4H-zinc sulphide (initial space group P63mc, form 2) was studied in Stillinger-Weber (force field), where its cell volume per atom equals 19.7 Å³/atom. Experimentally, it has a volume of 19.81 Å³/atom (4-layer polytype, diffraction). tin [P6_3/mmc] was studied in GGA-PBE, where its cell volume per atom equals 36.4 Å³/atom. When Sn (I41/amd) is measured, the volume is 27.06 Å³/atom (298 K, diffraction). Within GGA-PBE, CdSnP2 [R3m] is found to have a cell volume per atom of 26.9 Å³/atom. rhombohedral double perovskite Ba2BiTaO6 (-1% isotropic strain within the (0001) plane) was studied in GGA-PBE, where its cell volume per atom equals 16.0 Å³/atom. AlInPAs [R3m] (+1.6% isotropic strain within the (11-20) plane) was studied in GFN1-xTB (tight binding), where its cell volume per atom equals 24.1 Å³/atom. MgZnGeSe4 [C2/m] was studied in GGA-PBE, where its cell volume per atom equals 24.4 Å³/atom. Within GGA-PBE, VNbCN [R3m] is found to have a cell volume per atom of 10.1 Å³/atom. MnZnTe2 [P-6m2] was studied in MACE-MPA-0 (machine-learned potential), where its cell volume per atom equals 29.8 Å³/atom.